When TbTeF (P4/nmm) is calculated with PBEsol, the calculated density is 8.350 g cm⁻³, the mean nearest-neighbour (NN) spacing is 2.692 Å, the a-axis length is 4.016 Å, the c is 7.535 Å and the average distance from the Te site to its 13 nearest neighbors is 3.339 Å.
When Sr2LiO2I (R-3m) is calculated with PBEsol, the calculated density is 4.081 g cm⁻³, the mean nearest-neighbour (NN) spacing is 2.267 Å, the a-axis length is 3.964 Å, the c is 30.60 Å and the average distance from the Li site to its 2 nearest neighbors is 1.785 Å.
When VW2MoSe8 (Imm2, No. 44) is calculated with r²SCAN+D3(BJ), the calculated density is 7.810 g cm⁻³, the mean nearest-neighbour (NN) spacing is 2.507 Å, the a-axis length is 3.304 Å, the b is 25.73 Å, the c is 5.734 Å and the average distance from the V site to its 6 nearest neighbors is 2.476 Å.
When RuCu3Ni5 (I-4m2, No. 119) is calculated with r²SCAN, the calculated density is 7.992 g cm⁻³, the mean nearest-neighbour (NN) spacing is 2.401 Å, the a-axis length is 3.385 Å, the c is 21.22 Å and the Ni-site bond distance averaged over the first neighbor shell is 2.581 Å.
Experiment gives Li2AgIn (F-43m) a = 6.58 Å (X-ray powder diffraction). We ran PBEsol on Li2AgIn (F-43m, No. 216) and found that its calculated density is 5.768 g cm⁻³, its mean nearest-neighbour (NN) spacing is 2.807 Å, its a-axis length is 6.483 Å and its average distance from the Ag site to its 8 nearest neighbors is 2.807 Å.
When In8Ge3 (C2/m, No. 12) is calculated with r²SCAN, the calculated density is 7.052 g cm⁻³, the mean nearest-neighbour (NN) spacing is 3.040 Å and the average distance from the Ge site to its 12 nearest neighbors is 3.249 Å.
When MnWP2 (P63/mmc, No. 194) is calculated with PBEsol, the calculated density is 9.472 g cm⁻³, the mean nearest-neighbour (NN) spacing is 2.334 Å, the a-axis length is 3.209 Å, the c is 11.82 Å and the average distance from the P site to its 6 nearest neighbors is 2.372 Å.
When Co2CuAl (P4/mmm, No. 123) is calculated with PBEsol, the calculated density is 7.858 g cm⁻³, the mean nearest-neighbour (NN) spacing is 2.428 Å, the a-axis length is 3.938 Å, the c is 2.840 Å and the average distance from the Co site to its 8 nearest neighbors is 2.428 Å.